Na2H2P2O6·6H2O (C2/c): theory against experiment

Volume: calculated: r2SCAN+rVV10 8.89 Å³/atom | expt.: 9.38 Å³/atom (diffraction)